Relaxed structures from a DFT study of C on O's site in Dy2O3 (Ia-3)

They can include metastable forms and reference structures, such as a clean host or a free molecule. Learned potentials proposed many of the starting structures, and made any amorphous part.

A periodic cell (CDy32O47, charge +6), relaxed in r2SCAN with forces of up to 0.12 eV/Å left:
80
Lattice="0 0 -10.5989 0 10.5989 0 10.5989 0 0" pbc="T T T"
Dy 5.359 0.014 -10.55
Dy 7.922 2.335 -10.577
Dy 5.283 5.349 -10.581
Dy 10.592 5.378 -10.562
Dy 7.938 7.641 -10.588
Dy 2.652 8.263 -10.519
O 3.774 1.402 -9.625
O 6.801 3.976 -9.573
O 1.47 6.729 -9.506
O 9.095 9.258 -9.546
O 9.542 1.504 -9.226
O 1.01 3.854 -9.232
O 6.337 6.838 -9.221
O 6.674 1.081 -9.095
O 3.896 4.297 -9.094
O 9.217 6.39 -9.082
O 4.198 9.154 -9.082
O 1.326 9.665 -9.069
Dy 5.328 2.724 -8.357
Dy 10.57 7.96 -8.263
Dy 3.001 0.063 -8.111
Dy 8.24 0.007 -8.01
Dy 2.284 5.337 -7.981
Dy 7.603 5.324 -7.971
Dy 10.442 2.822 -7.691
Dy 5.35 7.874 -7.67
O 4.301 1.53 -6.771
O 9.184 4.29 -6.786
O 3.902 6.419 -6.757
O 6.591 9.536 -6.815
O 6.31 3.82 -6.662
O 1.016 6.766 -6.641
O 9.458 9.093 -6.633
O 9.135 1.396 -6.368
O 1.445 3.82 -6.413
O 6.775 6.667 -6.351
O 1.743 0.565 -6.043
O 3.379 9.546 -5.972
Dy 2.921 2.564 -5.527
Dy 5.449 0.053 -5.372
Dy 7.915 3.017 -5.307
Dy 5.35 5.346 -5.287
Dy 10.558 5.311 -5.272
Dy 2.627 7.461 -5.273
Dy 7.87 8.21 -5.26
Dy 10.261 10.5 -5.329
C 2.528 10.345 -5.208
O 1.681 9.542 -4.419
O 3.286 0.581 -4.343
O 6.661 1.436 -4.228
O 3.884 3.855 -4.166
O 9.091 6.65 -4.223
O 6.307 9.156 -3.951
O 9.626 3.693 -3.949
O 4.243 6.773 -3.912
O 6.731 4.305 -3.794
O 1.354 6.423 -3.792
O 9.223 9.534 -3.743
Dy 5.453 2.86 -2.861
Dy 10.521 7.893 -2.899
Dy 7.564 0.021 -2.599
Dy 2.984 5.347 -2.583
Dy 8.274 5.346 -2.602
Dy 5.312 7.948 -2.299
Dy 2.377 10.515 -2.344
Dy 10.483 2.802 -2.158
O 9.199 1.091 -1.508
O 1.347 4.333 -1.475
O 6.666 6.36 -1.493
O 9.533 6.833 -1.357
O 1.085 9.092 -1.385
O 3.968 9.575 -1.404
O 6.319 1.506 -1.347
O 4.246 3.876 -1.345
O 1.467 1.445 -1.179
O 9.098 3.969 -1.011
O 3.794 6.725 -1.023
O 6.791 9.247 -1.044
Dy 10.525 0.019 -0.001
Dy 2.636 3.06 -0.008

A periodic cell (CDy32O47, charge +5, atomic moments summing to 0.5 μB), relaxed in r2SCAN with forces of up to 0.29 eV/Å left:
80
Lattice="0 0 -10.5989 0 10.5989 0 10.5989 0 0" pbc="T T T"
Dy 5.345 0.03 -10.566
Dy 10.524 0.034 -10.591
Dy 7.927 2.353 -10.582
Dy 2.633 3.063 -10.593
Dy 5.282 5.361 -10.581
Dy 10.586 5.373 -10.578
Dy 7.931 7.649 -10.588
Dy 2.641 8.29 -10.55
O 3.791 1.417 -9.606
O 6.791 3.985 -9.566
O 1.468 6.743 -9.517
O 9.086 9.258 -9.531
O 9.532 1.517 -9.219
O 1.004 3.866 -9.231
O 6.332 6.848 -9.213
O 6.667 1.087 -9.089
O 3.901 4.307 -9.096
O 9.217 6.396 -9.085
O 4.205 9.154 -9.109
O 1.332 9.661 -9.074
Dy 5.311 2.724 -8.326
Dy 10.57 7.976 -8.248
Dy 3.013 0.06 -8.107
Dy 8.253 0.018 -7.992
Dy 2.28 5.335 -7.988
Dy 7.6 5.335 -7.969
Dy 10.437 2.833 -7.689
Dy 5.338 7.886 -7.658
O 9.186 4.302 -6.787
O 3.907 6.398 -6.772
O 6.598 9.543 -6.828
O 4.254 1.553 -6.729
O 6.335 3.824 -6.659
O 1.011 6.75 -6.646
O 9.489 9.139 -6.608
O 9.143 1.415 -6.359
O 1.445 3.819 -6.42
O 6.772 6.675 -6.349
O 1.789 0.445 -6.09
O 3.43 9.453 -6.021
Dy 5.454 0.07 -5.382
Dy 2.782 2.501 -5.401
Dy 7.928 3.033 -5.292
Dy 5.34 5.328 -5.296
Dy 10.552 5.3 -5.261
Dy 2.63 7.421 -5.276
Dy 7.89 8.232 -5.269
Dy 10.315 10.577 -5.26
C 2.579 10.244 -5.243
O 3.359 0.447 -4.375
O 1.723 9.451 -4.45
O 6.675 1.444 -4.227
O 3.879 3.844 -4.178
O 9.097 6.67 -4.232
O 6.319 9.165 -3.957
O 9.551 3.782 -3.914
O 4.248 6.753 -3.91
O 6.706 4.314 -3.785
O 1.352 6.394 -3.786
O 9.227 9.53 -3.739
Dy 5.444 2.857 -2.868
Dy 10.531 7.895 -2.912
Dy 7.573 0.027 -2.605
Dy 2.985 5.329 -2.584
Dy 8.279 5.344 -2.61
Dy 2.307 10.59 -2.389
Dy 5.294 7.97 -2.312
Dy 10.537 2.752 -2.229
O 9.196 1.095 -1.498
O 1.35 4.317 -1.47
O 6.654 6.381 -1.494
O 6.325 1.518 -1.35
O 9.532 6.846 -1.361
O 1.068 9.121 -1.404
O 3.933 9.625 -1.444
O 4.252 3.875 -1.341
O 1.455 1.434 -1.047
O 9.111 3.964 -1.028
O 3.785 6.735 -1.033
O 6.782 9.257 -1.048

A periodic cell (CDy64O95, charge +6), relaxed in r2SCAN:
160
Lattice="-10.5989 -10.5989 0 -10.5989 0 -10.5989 0 -10.5989 -10.5989" pbc="T T T"
O -12.111 -11.975 -20.134
O -14.856 -14.416 -19.836
O -17.271 -16.952 -19.738
Dy -13.589 -15.901 -18.568
Dy -12.96 -10.619 -18.607
Dy -15.918 -13.27 -18.216
O -16.867 -19.709 -17.391
O -17.278 -14.914 -17.38
O -14.527 -11.683 -17.396
O -14.899 -17.405 -17.272
O -11.696 -12.121 -17.239
O -19.729 -17.438 -17.046
O -11.998 -9.22 -17
O -14.415 -14.556 -16.941
O -8.834 -10.05 -16.655
O -7.199 -11.673 -16.584
Dy -18.24 -18.66 -16.162
Dy -13.252 -18.207 -15.928
Dy -15.866 -15.856 -15.903
Dy -18.556 -13.608 -15.898
Dy -13.341 -12.985 -15.877
Dy -10.917 -10.713 -15.941
Dy -10.589 -5.306 -15.884
C -8.046 -10.871 -15.822
O -8.894 -11.675 -15.034
O -7.291 -10.036 -14.958
O -14.365 -9.265 -14.882
O -14.568 -19.781 -14.818
O -17.326 -17.394 -14.758
O -12.105 -14.538 -14.822
O -11.527 -6.947 -14.555
O -11.67 -17.409 -14.536
O -16.961 -14.449 -14.512
O -14.854 -12.123 -14.514
O -14.499 -16.904 -14.385
O -19.833 -14.902 -14.409
O -9.227 -14.776 -14.395
O -11.934 -11.681 -14.348
Dy -15.732 -18.361 -13.455
Dy -10.675 -13.348 -13.518
Dy -18.227 -15.882 -13.204
Dy -12.901 -15.916 -13.223
Dy -13.616 -10.613 -13.232
Dy -2.998 -10.618 -13.234
Dy -12.92 -5.288 -13.241
Dy -8.212 -10.713 -12.962
Dy -10.604 -18.568 -12.931
Dy -15.911 -13.272 -12.898
Dy -5.267 -13.279 -12.929
Dy -10.699 -7.829 -12.751
O -11.998 -20.153 -12.112
O -9.232 -16.939 -12.132
O -14.538 -14.88 -12.079
O -17.274 -11.67 -12.056
O -6.61 -11.642 -12.063
O -11.96 -9.561 -12.109
O -11.648 -14.404 -11.966
O -20.163 -12.122 -11.951
O -9.498 -12.132 -12.024
O -14.85 -9.13 -11.98
O -4.267 -9.115 -11.954
O -9.237 -6.32 -12.046
O -11.657 -3.822 -11.969
O -6.356 -6.773 -11.93
O -9.102 -9.188 -11.788
O -6.764 -14.525 -11.666
O -3.793 -11.983 -11.667
O -12.097 -17.277 -11.639
O -17.427 -14.524 -11.619
O -14.408 -11.993 -11.638
O -12.095 -6.669 -11.625
Dy -7.955 -18.206 -10.661
Dy -10.596 -15.92 -10.618
Dy -13.251 -13.604 -10.604
Dy -18.571 -12.91 -10.607
Dy -15.873 -10.61 -10.638
Dy -10.633 -10.628 -10.568
Dy -13.259 -8.324 -10.59
Dy -2.657 -8.281 -10.606
Dy -7.949 -7.595 -10.559
Dy -10.598 -5.252 -10.557
Dy -5.32 -5.299 -10.577
Dy -13.25 -2.995 -10.597
Dy -7.915 -12.982 -10.536
Dy -5.257 -10.621 -10.534
O -9.095 -14.552 -9.558
O -12.08 -11.988 -9.581
O -6.818 -9.253 -9.582
O -17.387 -9.219 -9.618
O -14.368 -6.672 -9.585
O -3.824 -6.675 -9.561
O -9.125 -3.892 -9.52
O -9.562 -17.399 -9.263
O -14.851 -14.402 -9.231
O -6.347 -12.122 -9.221
O -11.626 -9.141 -9.238
O -1.073 -9.104 -9.239
O -9.569 -6.792 -9.212
O -11.972 -14.877 -9.118
O -16.982 -12.069 -9.108
O -9.236 -11.677 -9.139
O -14.509 -9.573 -9.126
O -3.935 -9.548 -9.089
O -6.692 -6.343 -9.076
O -11.971 -4.236 -9.08
O -9.261 -0.946 -9.053
Dy -15.842 -7.916 -8.385
Dy -10.607 -13.283 -8.283
Dy -5.322 -7.96 -8.278
Dy -10.606 -2.652 -8.288
Dy -18.166 -10.57 -8.138
Dy -8.278 -15.897 -8.004
Dy -12.894 -10.619 -7.969
Dy -2.993 -5.326 -7.973
Dy -7.632 -10.616 -7.943
Dy -8.321 -5.316 -7.948
Dy -0.159 -7.799 -7.723
Dy -5.218 -2.757 -7.676
Dy -10.604 -7.968 -7.601
O -14.587 -11.682 -6.842
O -9.253 -9.572 -6.799
O -11.996 -6.363 -6.784
O -1.391 -6.333 -6.811
O -6.687 -4.172 -6.792
O -9.551 -14.477 -6.679
O -11.676 -12.13 -6.683
O -6.361 -9.131 -6.68
O -4.245 -6.82 -6.674
O -9.583 -3.809 -6.653
O -6.806 -12.004 -6.354
O -3.802 -3.955 -6.375
O -12.154 -9.257 -6.333
O -9.12 -6.669 -6.332
Dy -15.712 -10.58 -5.385
Dy -13.223 -12.961 -5.303
Dy -10.603 -10.623 -5.291
Dy -5.325 -10.623 -5.311
Dy -7.96 -8.307 -5.3
Dy -2.672 -7.628 -5.292
Dy -10.64 -5.335 -5.307
Dy -5.272 -5.34 -5.297
Dy -7.958 -3.172 -5.291
O -6.782 -6.675 -4.273
O -1.493 -3.994 -4.273
O -9.119 -12.003 -4.245
O -4.284 -1.47 -3.983
O -9.559 -9.134 -3.933
O -6.33 -3.83 -3.942
O -12.002 -11.689 -3.804
O -6.664 -9.569 -3.801
O -3.885 -6.371 -3.83
Dy -10.599 -13.263 -2.982
Dy -5.303 -7.971 -3.006
Dy -8.288 -10.614 -2.654
Dy -7.587 -5.324 -2.644
O -3.913 -4.261 -1.528
O -6.335 -6.799 -1.401
O -9.121 -9.24 -1.053
Dy -10.632 -10.599 -0.044
Dy -5.286 -5.301 -0.024

A periodic cell (CDy64O95, charge +5, atomic moments summing to 0.5 μB), relaxed in r2SCAN with forces of up to 0.11 eV/Å left:
160
Lattice="-10.5989 -10.5989 0 -10.5989 0 -10.5989 0 -10.5989 -10.5989" pbc="T T T"
O -12.108 -11.976 -20.13
O -14.855 -14.415 -19.834
O -17.275 -16.949 -19.74
Dy -13.592 -15.906 -18.567
Dy -12.942 -10.62 -18.586
Dy -15.912 -13.269 -18.214
O -17.276 -14.905 -17.387
O -14.522 -11.68 -17.395
O -16.926 -19.684 -17.347
O -14.873 -17.409 -17.272
O -11.668 -12.092 -17.223
O -19.734 -17.438 -17.046
O -11.99 -9.21 -16.992
O -14.414 -14.558 -16.941
O -8.79 -10.191 -16.702
Dy -18.388 -18.733 -16.027
Dy -13.246 -18.212 -15.926
Dy -15.879 -15.879 -15.918
Dy -18.556 -13.616 -15.896
Dy -13.315 -12.975 -15.887
C -7.998 -10.993 -15.859
Dy -10.87 -10.656 -15.88
Dy -15.916 -10.63 -15.905
Dy -10.599 -5.307 -15.868
O -8.855 -11.787 -15.066
O -7.218 -10.193 -14.992
O -14.363 -9.272 -14.873
O -14.553 -19.781 -14.815
O -17.316 -17.405 -14.775
O -12.101 -14.549 -14.831
O -11.671 -17.421 -14.528
O -16.96 -14.462 -14.515
O -14.847 -12.131 -14.516
O -11.612 -6.858 -14.525
O -14.497 -16.904 -14.389
O -19.831 -14.904 -14.402
O -9.233 -14.819 -14.39
O -11.936 -11.703 -14.348
Dy -15.73 -18.363 -13.462
Dy -10.665 -13.358 -13.525
Dy -18.227 -15.903 -13.207
Dy -12.899 -15.914 -13.225
Dy -13.607 -10.622 -13.227
Dy -3 -10.617 -13.235
Dy -12.918 -5.302 -13.236
Dy -8.281 -10.652 -13.001
Dy -10.601 -18.574 -12.924
Dy -15.912 -13.28 -12.904
Dy -5.283 -13.264 -12.928
Dy -10.658 -7.878 -12.816
O -11.995 -20.159 -12.107
O -9.231 -16.948 -12.125
O -14.539 -14.886 -12.076
O -17.273 -11.676 -12.061
O -6.647 -11.602 -12.087
O -11.966 -9.564 -12.1
O -11.647 -14.404 -11.966
O -20.161 -12.124 -11.952
O -9.518 -12.114 -12.035
O -14.85 -9.137 -11.977
O -4.263 -9.111 -11.955
O -9.237 -6.341 -12.047
O -11.656 -3.822 -11.968
O -6.353 -6.784 -11.929
O -6.779 -14.515 -11.667
O -3.803 -11.977 -11.667
O -9.123 -9.212 -11.654
O -12.097 -17.28 -11.639
O -17.425 -14.537 -11.624
O -14.408 -12.003 -11.637
O -12.086 -6.684 -11.633
Dy -7.95 -18.206 -10.654
Dy -10.592 -15.916 -10.618
Dy -13.253 -13.61 -10.598
Dy -7.928 -12.959 -10.555
Dy -18.572 -12.921 -10.609
Dy -15.869 -10.614 -10.633
Dy -10.639 -10.623 -10.561
Dy -13.258 -8.313 -10.592
Dy -2.657 -8.291 -10.6
Dy -10.609 -5.271 -10.567
Dy -5.323 -5.307 -10.573
Dy -13.254 -2.994 -10.6
Dy -5.271 -10.616 -10.544
Dy -7.957 -7.603 -10.549
O -9.095 -14.548 -9.56
O -12.094 -12.002 -9.564
O -17.385 -9.222 -9.616
O -6.806 -9.249 -9.561
O -14.386 -6.673 -9.58
O -3.82 -6.68 -9.553
O -9.123 -3.901 -9.52
O -9.564 -17.396 -9.266
O -14.857 -14.406 -9.226
O -6.35 -12.123 -9.229
O -11.647 -9.142 -9.224
O -1.063 -9.107 -9.236
O -9.576 -6.799 -9.204
O -11.972 -14.886 -9.116
O -16.978 -12.079 -9.12
O -9.238 -11.68 -9.127
O -14.525 -9.573 -9.109
O -3.929 -9.556 -9.088
O -6.687 -6.349 -9.072
O -11.976 -4.241 -9.081
O -9.253 -0.962 -9.067
Dy -15.866 -7.918 -8.354
Dy -10.606 -13.285 -8.278
Dy -5.319 -7.969 -8.273
Dy -10.61 -2.655 -8.28
Dy -18.163 -10.577 -8.129
Dy -8.277 -15.905 -7.995
Dy -12.904 -10.626 -7.968
Dy -8.326 -5.333 -7.954
Dy -3.001 -5.321 -7.965
Dy -7.626 -10.62 -7.941
Dy -0.162 -7.79 -7.719
Dy -5.237 -2.763 -7.668
Dy -10.609 -7.978 -7.597
O -14.591 -11.694 -6.847
O -9.252 -9.581 -6.797
O -11.994 -6.372 -6.786
O -1.395 -6.325 -6.802
O -6.682 -4.215 -6.797
O -9.551 -14.477 -6.673
O -11.677 -12.133 -6.675
O -6.357 -9.136 -6.671
O -4.239 -6.827 -6.67
O -9.591 -3.842 -6.659
O -3.809 -3.956 -6.362
O -6.803 -12.007 -6.349
O -12.153 -9.267 -6.327
O -9.119 -6.686 -6.329
O -7.148 -1.186 -6.041
Dy -15.713 -10.563 -5.395
Dy -13.23 -12.959 -5.296
Dy -10.604 -10.63 -5.289
Dy -7.958 -8.318 -5.297
Dy -2.67 -7.627 -5.276
Dy -10.642 -5.355 -5.306
Dy -5.271 -5.358 -5.291
Dy -7.958 -3.228 -5.292
O -6.791 -6.689 -4.268
O -1.492 -3.976 -4.267
O -9.115 -12.007 -4.245
O -4.28 -1.465 -3.981
O -9.559 -9.139 -3.928
O -6.323 -3.853 -3.933
O -11.999 -11.682 -3.798
O -6.664 -9.58 -3.798
O -3.907 -6.378 -3.816
Dy -10.601 -13.267 -2.982
Dy -5.303 -7.98 -3
Dy -8.29 -10.621 -2.651
Dy -7.584 -5.336 -2.636
O -3.925 -4.252 -1.525
O -6.333 -6.803 -1.397
O -9.117 -9.244 -1.049
Dy -10.629 -10.606 -0.04
Dy -5.288 -5.295 -0.021

A periodic cell (CDy32O47, charge +6), relaxed in r2SCAN with forces of up to 0.41 eV/Å left:
80
Lattice="0 0 -10.5989 0 10.5989 0 10.5989 0 0" pbc="T T T"
Dy 2.731 3.06 -10.584
Dy 7.952 7.593 -10.591
Dy 7.88 2.406 -10.549
Dy 0.016 5.289 -10.526
Dy 0.104 10.591 -10.489
Dy 5.357 10.577 -10.534
O 3.829 1.375 -9.617
O 6.828 3.953 -9.578
O 1.502 6.689 -9.596
O 9.151 9.25 -9.615
O 9.553 1.508 -9.349
O 1.091 3.82 -9.242
O 6.364 6.809 -9.239
O 4.245 9.102 -9.225
O 6.686 1.091 -9.123
O 3.965 4.283 -9.109
O 9.243 6.344 -9.102
O 1.388 9.575 -9.117
Dy 5.328 2.692 -8.314
Dy 0.018 7.902 -8.336
Dy 8.218 10.573 -8.061
Dy 3.037 0.013 -8.012
Dy 2.339 5.318 -8
Dy 7.632 5.299 -7.967
Dy 0.011 2.741 -7.687
Dy 5.306 7.922 -7.677
O 1.425 1.127 -6.813
O 9.251 4.258 -6.805
O 3.97 6.318 -6.805
O 6.626 9.537 -6.848
O 4.304 1.506 -6.735
O 6.394 3.787 -6.688
O 1.091 6.84 -6.699
O 9.509 9.037 -6.705
O 9.148 1.31 -6.43
O 1.498 3.971 -6.377
O 6.817 6.667 -6.387
O 3.674 9.26 -6.284
Dy 10.596 10.58 -5.778
Dy 2.836 2.432 -5.489
Dy 0.011 5.351 -5.371
Dy 2.81 7.463 -5.417
Dy 7.87 8.197 -5.403
Dy 5.285 10.586 -5.365
Dy 7.97 2.97 -5.339
Dy 5.385 5.275 -5.317
O 6.749 1.352 -4.296
O 3.858 3.955 -4.298
O 9.124 6.769 -4.194
O 9.679 3.793 -3.98
O 4.351 6.792 -3.964
O 6.409 9.104 -3.967
O 3.764 1.114 -3.892
O 6.74 4.21 -3.843
O 1.446 6.488 -3.83
O 0.513 0.793 -3.619
O 9.564 9.774 -3.626
C 10.09 0.217 -3.05
Dy 5.313 2.698 -3.027
Dy 0.02 7.714 -2.815
Dy 3.081 5.348 -2.673
Dy 8.273 5.271 -2.672
Dy 7.351 10.577 -2.668
Dy 2.542 0.152 -2.361
Dy 0.121 2.932 -2.283
Dy 5.357 7.897 -2.315
O 9.517 0.74 -2.031
O 1.117 9.21 -1.55
O 1.428 4.4 -1.508
O 6.721 6.326 -1.51
O 4.025 9.566 -1.465
O 6.421 1.484 -1.402
O 4.296 3.827 -1.411
O 9.569 6.705 -1.336
O 1.492 1.49 -1.056
O 9.177 3.814 -1.112
O 3.857 6.704 -1.071
O 6.817 9.216 -1.054
Dy 5.321 5.328 -0.014
Dy 2.709 8.256 -0.015

A periodic cell (CDy64O95, charge +6), relaxed in r2SCAN with forces of up to 0.26 eV/Å left:
160
Lattice="-10.5989 -10.5989 0 -10.5989 0 -10.5989 0 -10.5989 -10.5989" pbc="T T T"
O -12.107 -11.968 -20.149
O -14.858 -14.396 -19.841
O -17.267 -16.921 -19.721
Dy -13.598 -15.879 -18.553
Dy -12.982 -10.612 -18.641
Dy -10.598 -7.869 -18.265
Dy -15.949 -13.253 -18.248
O -17.275 -14.845 -17.397
O -14.55 -11.668 -17.424
O -9.176 -9.467 -17.35
O -16.9 -19.681 -17.302
O -14.87 -17.366 -17.276
O -11.694 -12.171 -17.261
O -19.688 -17.238 -16.98
O -14.416 -14.524 -16.96
O -12.048 -9.299 -16.955
Dy -10.604 -10.628 -16.347
Dy -18.363 -18.752 -16.075
Dy -13.362 -12.989 -15.989
Dy -13.276 -18.201 -15.909
Dy -15.912 -15.87 -15.901
Dy -10.632 -15.885 -15.921
Dy -18.559 -13.558 -15.904
Dy -5.304 -10.609 -15.882
O -14.481 -19.808 -14.853
O -17.387 -17.228 -14.86
O -14.398 -9.249 -14.883
O -12.095 -14.395 -14.774
O -11.52 -6.85 -14.553
O -11.671 -17.333 -14.54
O -16.933 -14.361 -14.53
O -14.798 -12.106 -14.534
O -6.89 -9.475 -14.458
O -14.549 -16.932 -14.392
O -19.829 -14.844 -14.418
O -9.179 -14.699 -14.394
O -11.661 -11.416 -14.2
O -10.11 -9.809 -14.184
Dy -15.899 -18.501 -13.577
C -11.132 -10.378 -13.622
Dy -10.612 -13.48 -13.402
Dy -18.183 -15.825 -13.256
Dy -2.991 -10.583 -13.255
Dy -12.901 -5.276 -13.267
Dy -12.963 -15.926 -13.228
Dy -13.874 -10.621 -13.248
Dy -10.607 -18.534 -12.934
Dy -15.93 -13.266 -12.877
Dy -5.248 -13.267 -12.923
Dy -8.074 -10.436 -12.915
Dy -10.506 -7.665 -12.835
O -11.707 -9.855 -12.602
O -9.517 -11.972 -12.157
O -11.985 -20.127 -12.102
O -9.241 -16.898 -12.117
O -14.529 -14.832 -12.063
O -6.617 -11.652 -12.055
O -17.261 -11.613 -12.081
O -9.187 -6.225 -12.057
O -20.157 -12.084 -11.958
O -14.775 -9.099 -11.98
O -4.292 -9.102 -11.975
O -6.352 -6.758 -11.971
O -11.648 -3.836 -11.973
O -11.655 -14.439 -11.906
O -12.117 -17.263 -11.656
O -6.78 -14.517 -11.668
O -3.784 -11.974 -11.659
O -12.041 -6.771 -11.673
O -17.393 -14.488 -11.63
O -14.434 -11.963 -11.62
O -9.138 -9.107 -11.622
Dy -10.613 -21.167 -10.621
Dy -7.948 -18.2 -10.627
Dy -10.619 -15.951 -10.558
Dy -15.896 -15.881 -10.583
Dy -5.312 -15.87 -10.611
Dy -13.279 -13.585 -10.557
Dy -7.91 -12.954 -10.591
Dy -18.56 -12.882 -10.601
Dy -15.934 -10.594 -10.556
Dy -5.238 -10.611 -10.56
Dy -2.664 -8.267 -10.62
Dy -10.593 -5.236 -10.552
Dy -13.25 -2.99 -10.613
Dy -10.526 -10.614 -10.455
Dy -13.341 -8.206 -10.508
Dy -7.903 -7.53 -10.54
O -9.12 -14.513 -9.586
O -12.073 -11.932 -9.605
O -17.402 -9.21 -9.554
O -6.801 -9.225 -9.605
O -3.814 -6.654 -9.553
O -14.396 -6.645 -9.56
O -9.11 -3.906 -9.544
O -11.652 -9.08 -9.336
O -9.536 -17.391 -9.238
O -14.863 -14.38 -9.205
O -16.954 -12.065 -9.186
O -6.377 -12.112 -9.246
O -9.22 -11.652 -9.151
O -1.073 -9.091 -9.214
O -9.559 -6.766 -9.214
O -11.984 -14.84 -9.085
O -14.539 -9.507 -9.106
O -3.939 -9.535 -9.1
O -6.672 -6.319 -9.073
O -11.977 -4.25 -9.102
O -9.254 -1 -9.047
Dy -10.62 -13.263 -8.281
Dy -15.909 -7.905 -8.301
Dy -5.295 -7.929 -8.287
Dy -10.598 -2.666 -8.329
Dy -8.273 -15.856 -7.977
Dy -18.191 -10.596 -7.983
Dy -7.613 -10.57 -7.959
Dy -8.31 -5.307 -7.953
Dy -12.941 -10.589 -7.944
Dy -2.989 -5.306 -7.945
Dy -10.615 -7.924 -7.609
Dy -5.275 -2.658 -7.617
O -14.586 -11.618 -6.802
O -9.248 -9.531 -6.839
O -1.37 -6.372 -6.801
O -11.983 -6.301 -6.782
O -6.652 -4.278 -6.791
O -9.55 -14.378 -6.692
O -11.685 -12.079 -6.703
O -6.362 -9.098 -6.695
O -4.218 -6.827 -6.664
O -9.545 -3.761 -6.66
O -6.811 -11.951 -6.375
O -12.126 -9.203 -6.391
O -3.807 -3.924 -6.355
O -9.143 -6.636 -6.324
O -6.956 -1.338 -6.226
Dy -5.346 -10.58 -5.363
Dy -7.81 -3.152 -5.393
Dy -10.586 -15.848 -5.333
Dy -13.25 -12.902 -5.301
Dy -10.611 -10.592 -5.31
Dy -7.97 -8.276 -5.308
Dy -2.63 -7.619 -5.301
Dy -5.231 -5.335 -5.295
O -9.122 -11.955 -4.259
O -6.777 -6.669 -4.267
O -1.513 -3.94 -4.261
O -9.564 -9.089 -3.95
O -6.29 -3.84 -3.938
O -4.277 -1.476 -3.94
O -11.985 -11.64 -3.821
O -6.656 -9.552 -3.818
O -3.866 -6.383 -3.828
Dy -10.602 -13.232 -2.989
Dy -5.317 -7.925 -3.022
Dy -8.298 -10.583 -2.661
Dy -7.582 -5.312 -2.647
O -3.909 -4.274 -1.52
O -6.328 -6.793 -1.392
O -9.119 -9.201 -1.06

A periodic cell (CDy32O47, charge +6), relaxed in HSE06 with forces of up to 0.31 eV/Å left:
80
Lattice="0 0 -10.5989 0 10.5989 0 10.5989 0 0" pbc="T T T"
Dy 7.927 2.333 -10.58
Dy 5.284 5.349 -10.587
Dy 10.592 5.37 -10.557
Dy 7.94 7.641 -10.588
Dy 5.361 0.007 -10.539
Dy 2.654 8.266 -10.517
O 3.773 1.402 -9.626
O 6.808 3.979 -9.581
O 1.474 6.728 -9.506
O 9.093 9.256 -9.547
O 9.547 1.502 -9.23
O 1.012 3.839 -9.23
O 6.333 6.84 -9.225
O 6.675 1.085 -9.086
O 3.898 4.302 -9.095
O 9.216 6.389 -9.078
O 4.195 9.156 -9.077
O 1.32 9.669 -9.066
Dy 5.326 2.729 -8.362
Dy 10.572 7.966 -8.259
Dy 2.99 0.073 -8.1
Dy 8.242 0.004 -8.006
Dy 2.282 5.334 -7.979
Dy 7.602 5.323 -7.972
Dy 10.433 2.818 -7.689
Dy 5.349 7.868 -7.672
O 4.303 1.532 -6.774
O 9.181 4.292 -6.788
O 3.9 6.416 -6.763
O 6.593 9.531 -6.821
O 6.303 3.819 -6.662
O 1.015 6.769 -6.641
O 9.461 9.098 -6.624
O 9.129 1.395 -6.369
O 1.441 3.821 -6.408
O 6.78 6.665 -6.349
O 1.743 0.573 -6.031
O 3.372 9.563 -5.965
Dy 2.922 2.569 -5.532
Dy 5.446 0.057 -5.378
Dy 7.913 3.017 -5.307
Dy 5.345 5.346 -5.285
Dy 10.561 5.307 -5.275
Dy 2.625 7.473 -5.276
Dy 7.87 8.211 -5.257
Dy 10.263 10.508 -5.317
C 2.527 10.358 -5.203
O 1.686 9.559 -4.417
O 3.284 0.589 -4.346
O 6.665 1.432 -4.223
O 3.873 3.858 -4.163
O 9.088 6.647 -4.225
O 9.632 3.684 -3.959
O 6.303 9.155 -3.954
O 4.242 6.777 -3.916
O 6.727 4.307 -3.792
O 1.354 6.424 -3.79
O 9.227 9.527 -3.733
Dy 5.452 2.854 -2.858
Dy 10.524 7.887 -2.894
Dy 7.562 0.017 -2.602
Dy 2.98 5.344 -2.587
Dy 8.277 5.341 -2.602
Dy 5.311 7.947 -2.306
Dy 2.396 10.517 -2.347
Dy 10.49 2.796 -2.17
O 9.204 1.086 -1.519
O 1.344 4.331 -1.476
O 6.667 6.36 -1.498
O 9.538 6.83 -1.351
O 1.09 9.092 -1.387
O 3.974 9.575 -1.405
O 6.315 1.504 -1.343
O 4.244 3.866 -1.345
O 1.473 1.442 -1.189
O 9.097 3.967 -1.011
O 3.789 6.726 -1.024
O 6.79 9.243 -1.041
Dy 10.528 0.015 -0.009
Dy 2.634 3.055 -0.008
